Simulation summary

We ran r²SCAN on orthorhombic Ni5Mg in Cmmm, No. 65 and found that its ΔHf is -0.01 eV atom⁻¹.
We ran HLE16 on Ga4TeSeS2 in Cm and found that its hole conductivity effective mass (directional harmonic mean) is 0.643 m_0 and its 50th-percentile optical transition energy is 5.285 eV.
When v(Rb)^{0} (6-fold site) in monoclinic IrRb4O4 in C2/m, No. 12 (36-atom simulation cell, with respect to the elemental phases) is calculated with r²SCAN, the formation enthalpy is 2.06 eV.
When W substituting for Bi in Bi2Ge3O9 in P63/m (1 in 4) is calculated with mTASK, the M_tot per cell is 3 μ_B and the largest atomic spin magnetic moment is 2.420 μ_B.
When Sb(Ta) in a sheet of W2TaS4Se2 (1 of 5 replaced) is calculated with WC, the density of states N(E) averaged over approximately EF ± 0.4 eV is 0.252 states/eV per atom.
When a (100) slab of orthorhombic ZnMgSe2 in Pmn2_1, No. 31 (film thickness 4.1 Å) is calculated with HSE06+BSE, the binding energy E_bind of the lowest momentum-direct exciton is 1.266 eV and the lowest optically allowed excitonic transition energy is 2.487 eV.
When a (100) slab of tetragonal Zn2AgPt2 in P4/mbm, No. 127 (film thickness 3.7 Å) is calculated with r²SCAN, the specific surface energy is 1.54 J/m2.
When the (010) surface of NiWO4 in P21/c (9.3 Å film) is calculated with GGA-PBEsol, the E_vac − E_CBM is 6.15 eV.
We ran TM on H(i)^{0} in hexagonal Ru5Si3 in P6_3/mcm, No. 193 (32-atom supercell, Ru-rich conditions) (remark: doubtful: it includes the strain energy of another functional's geometry) and found that its formation enthalpy is -0.09 eV.
We ran r2SCAN-L on a neutral Pd vacancy (site 2 of 5) in MgZr3Pd12 in P4/mmm (32-atom cell) and found that its density of states N(E) averaged over approximately EF ± 0.4 eV is 0.353 states/eV per atom.
When a (001) slab of orthorhombic Cu6NiPt5 in Immm, No. 71 (film thickness 11.4 Å) is calculated with EAM (force field), the specific surface energy is 2.53 J/m2.
When HfTiZr2Co2Si4 in C222 is calculated with HSE, the net magnetization is 0.36 μB per atom.
When a (001) slab of orthorhombic Ru6Ti5Sb in Immm, No. 71 (film thickness 13.0 Å) is calculated with GGA-PBEsol, the density of states N(E) averaged over approximately EF ± 0.2 eV is 0.639 states/eV per atom.
When Zr(Cu) in rhombohedral CuLaO3 (1 of 8 replaced) is calculated with GGA-PBEsol, the substitution energy is -7.63 eV.
We ran r²SCAN on the (11-20) surface of CoPt2Ni2 in R3m (6.6 Å film) and found that its computed band-gap energy is 0.00 eV.
When a neutral Ni-on-Si antisite in ZrNi5Si in P4/mmm (28-atom cell) is calculated with GGA-PBEsol, the density of states N(E) averaged over approximately EF ± 0.4 eV is 0.516 states/eV per atom.
When a (11-20) slab of rhombohedral Zn2Cd2MgSe5 in R3m, No. 160 (film thickness 8.3 Å) is calculated with r2SCAN+D3(BJ)-ATM, the computed band-gap energy is 2.20 eV.
We ran GGA-PBEsol on a (101) film of Cu2Al5 (about 8 Å thick, with Ni for the outermost Cu) and found that its density of states N(E) averaged over approximately EF ± 0.2 eV is 0.399 states/eV per atom.
When monoclinic Pd8BaP2 in C2/m, No. 12 is calculated with HSE, the density of states N(E) averaged over approximately EF ± 0.4 eV is 0.307 states/eV per atom.
When a (10-10) slab of hexagonal Al6FeGe2 in P-62m, No. 189 (film thickness 5.8 Å) is calculated with PET-OMat-S (machine-learned potential), the specific surface energy is 0.63 J/m2.
When triclinic Al2RbKAs2O in P-1, No. 2 is calculated with r²SCAN, the average volume per atom is 23.4 Å^3/atom.
When monoclinic K4HClBr2 in P2/m, No. 10 is calculated with HSE, the a-axis length is 7.823 Å, the lattice parameter b is 4.518 Å, the lattice constant c is 7.850 Å, the ρ is 2.237 g cm⁻³, the average nearest-neighbor distance ⟨dNN⟩ is 3.134 Å and the average nearest-neighbor distance around K (CN = 6) is 3.201 Å.
We ran HSE on monoclinic La6GeTe5 in C2/m, No. 12 (remark: doubtful: it includes the strain energy of another functional's geometry) and found that its ΔHf is -1.75 eV atom⁻¹.
When In(Pb) in rhombohedral Pb2HgSr4 in R-3m, No. 166 (1 of 8 replaced) is calculated with r²SCAN, the a-axis length is 5.712 Å, the lattice constant c is 28.04 Å, the average nearest-neighbor distance at the 8-coordinate dopant site is 3.520 Å and the relative change in mean atomic volume is 0.034 %.
When a (11-20) slab of rhombohedral HgCd2MgTe4 in R3m, No. 160 (film thickness 9.2 Å) is calculated with WC, the IP is 5.35 eV.
We ran r²SCAN on AuCu4 in I4/mmm and found that its average volume per atom is 12.8 Å^3/atom.
We ran HSE on a (010) slab of monoclinic NiHf2GeSi in C2/m, No. 12 (film thickness 5.8 Å) and found that its density of states N(E) averaged over approximately EF ± 0.2 eV is 0.601 states/eV per atom.
Experimentally, AgO (P21/c) has a band gap of 1.0 eV (lower end of a quoted experimental range). We ran r²SCAN on AgO in C2/c and found that its computed band-gap energy is 0.00 eV.
We ran GGA-PBEsol on a (110)-oriented film of RhFe2Ti (around 8 angstroms thick, outermost iron swapped out for osmium) and found that its density of states N(E) averaged over approximately EF ± 0.2 eV is 0.956 states/eV per atom, its spin polarisation near the Fermi level is -7.85 % and its largest atomic spin magnetic moment is 2.670 μ_B.
We ran r2SCAN+rVV10 on a neutral Zn vacancy (next to 2 Mo and 8 Zn) in Mo2Zn9Al3 in P-3m1 (42-atom cell, from the pure elements) and found that its formation enthalpy is 1.18 eV.
When a (001) slab of monoclinic SnAuPd3 in C2/c, No. 15 (film thickness 4.6 Å) is calculated with r²SCAN, the computed band-gap energy is 0.00 eV.
We ran MACE-MPA-0 (machine-learned potential) on triclinic CoCuCl3Br in P1, No. 1 and found that its average volume per atom is 29.7 Å^3/atom.